Computed values

ordered Ga0.5Al0.5N (Pmc21, No. 26), (001) in-plane biaxial strain of -2% | MACE-MPA-0 (machine-learned potential) | strain-induced change in total energy: 12.18 meV per atom | mean in-plane stress σ_∥ (positive = tensile): -9.108 GPa
HgZn3S3Se (R3m) | BEEF-vdW | CBM effective mass: 0.10 m_0
BeAg2PbTe4 (I-42m, No. 121) | r²SCAN | density of electronic states g(E) within roughly 0.2 eV on either side of the Fermi level: 0.455 states/eV per atom
Cu3PSe4 (I-42m, No. 121) | LDA+U | bulk modulus B: 78 GPa
RbKGaF5 (Pmmm) | r²SCAN | volume: 17.8 A^3/atom
Ba2HfPtO6 (Fm-3m, No. 225) | r²SCAN | calculated lowest direct band-gap energy E_dir: 2.114 eV
SnTe (Cmcm, No. 63) | rVV10 (remark: doubtful: it relaxed to a cell whose proportions differ from the given one's by over 8%) | volume: 38.9 A^3/atom [experiment: SnTe (Fm-3m): volume = 31.11 Å³/atom (diffraction)]
LaGe2Al2 (I4/mmm, No. 139) | PBEsol | volume: 20.0 A^3/atom [experiment: LaGe2Al2 (P-3m1): volume = 22.43 Å³/atom (diffraction)]